DFT results

In experiments on Mo3Fe2O8 (P63mc), the volume is 11.16 Å³/atom (diffraction). When Mo₃Fe₂O₈ (P6₃mc, no. 186) is calculated with HSE06, the cell volume per atom is 11.1 Å³ per atom.

In the lab, Cs4PbBr6 (R-3c) shows a volume of 42.74 Å³/atom (293 K, diffraction). When zero-dimensional perovskite tetracesium lead hexabromide (R3̄c, no. 167) is calculated with r²SCAN-L, the cell volume per atom is 43.1 Å³ per atom.